First-principles data

aluminum thiophosphate (#112) by HSE06@PBE => theoretical VBM–CBM gap 3.52 eV
CaCdI$_{4}$ (#12) by PET-OMat-S+D3(BJ) (machine-learned potential) => G$_{VRH}$ 6.61 GPa, polycrystalline Young's modulus (Hill) 17.12 GPa
CoNiC₂O₆ (R-3, no. 148), biaxial ε∥ = +0.8%, (10-10) plane by PET-OMat-S (machine-learned potential) => mean atomic volume 9.6 A^3/atom
SbGaSe$_{2}$Te, freestanding sheet, in-plane ε$_{xx}$ = ε$_{yy}$ = +1% by DFT (LDA) (remark: doubtful) => electron affinity (EA) 4.62 eV
PtIrSi$_{2}$ (#31), under biaxial strain of -1% in the (001) plane by DFT-PBE => density of states within about 0.2 eV of the Fermi energy 0.142 states/eV per atom, strain energy 3.359 meV/atom, mean in-plane stress (negative in compression) -3.645 GPa
Nb$_{4}$AlC$_{3}$ (#194) by DFT-PBE => theoretical VBM–CBM gap 0.00 eV [measured: band gap = 0 eV (Ti4AlN3 type, metallic, no gap)]
SnSiO4 (Cmmm) by DFT-PBE => ε$_{s}$ 14.0
TiO2 (P3221), -0.8% biaxial strain in the (0001) plane by PBE+D2 => mean atomic volume 18.6 A^3/atom [measured: unstrained TiO2 (P42/mnm): volume = 10.39 Å³/atom (300 K, diffraction)]
B20 osmium monosilicide by MACE-MPA-0 (machine-learned potential) => mean atomic volume 13.5 A^3/atom [measured: volume = 13.22 Å³/atom (diffraction)]
Sc2GeSiO7 (Cm), on the lattice of In2GeSiO7 by WC => theoretical smallest valence-to-conduction band gap at the same k-point 4.281 eV
PbSn$_{4}$S$_{5}$ (#139) by vdW-DF => ΔH$_{f}$ -0.62 eV per atom
strontium hafnate (#160), P = 5 GPa by B3LYP => theoretical smallest valence-to-conduction band gap at the same k-point 6.104 eV [measured: SrHfO3 (Pnma): band gap = 6.1 eV (film, spectroscopic ellipsometry)]
Mg$_{3}$ZnCd$_{2}$S$_{3}$Se$_{3}$ (#8), uniaxial [010] strain of +1.5% by DFT-PBEsol => theoretical smallest valence-to-conduction band gap at the same k-point 1.537 eV
Pb$_{2}$FeNbO$_{6}$ (#123) by DFT-PBEsol => density of states within about 0.2 eV of the Fermi energy 0.295 states/eV per atom, spin polarization near E$_{F}$ -39.36 %, maximum local spin moment 3.108 μ_B [measured: PbFe0.5Nb0.5O3 (alloy, rhombohedral perovskite, R3): ordered moment = 2.55 μB (polycrystal, for Fe, 4.2 K, neutron diffraction)]
Ca3CTe (Pm-3m), -0.75% uniaxial strain along [001] by PET-MAD-S 1.6 (machine-learned potential) => lowest optical phonon frequency at Γ (imaginary shown as negative) 87.30 cm⁻¹
cubic spinel cadmium indate by CHGNet 0.3.0 (machine-learned potential) => mean atomic volume 14.5 A^3/atom [measured: volume = 13.75 Å³/atom (diffraction)]
CoNiSi$_{4}$ (#12), under biaxial strain of -1.6% in the (001) plane by DFT-PBEsol => density of states within about 0.4 eV of the Fermi energy 0.175 states/eV per atom, strain energy 5.768 meV/atom, mean in-plane stress (negative in compression) -4.690 GPa
Hf1 Mo1 Si6 Ta1 (P2), (100) in-plane biaxial strain of +3.6%, no out-of-plane cell relaxation by DFT-PBEsol => density of states within about 0.2 eV of the Fermi energy 0.324 states/eV per atom, mean in-plane stress (negative in compression) 14.66 GPa
Ge$_{2}$Al$_{2}$S$_{5}$ (#164) by rVV10 => density of states within about 0.2 eV of the Fermi energy 0.018 states/eV per atom
NiV$_{2}$ (#225) by DFT-PBEsol (remark: without LO-TO splitting) => ω$_{max}$(Γ) 235 cm⁻¹
InAlNSb (#156) by DFT-r2SCAN => bulk elastic modulus 74 GPa
gallium antimonide (#119), P = 1 GPa by WC => density of states within about 0.2 eV of the Fermi energy 0.387 states/eV per atom, Fermi-surface average of v$_{F}$ 12.04 10⁵ m/s
ordered WS$_{0.75}$Se$_{1.25}$ (#8), under biaxial strain of -1.5% in the (100) plane by GFN1-xTB (tight binding) (remark: doubtful) => conduction-band effective mass 0.53 m_0
europium(II) telluride (#225) by PBEsol+U => net spin moment 3.50 μB/atom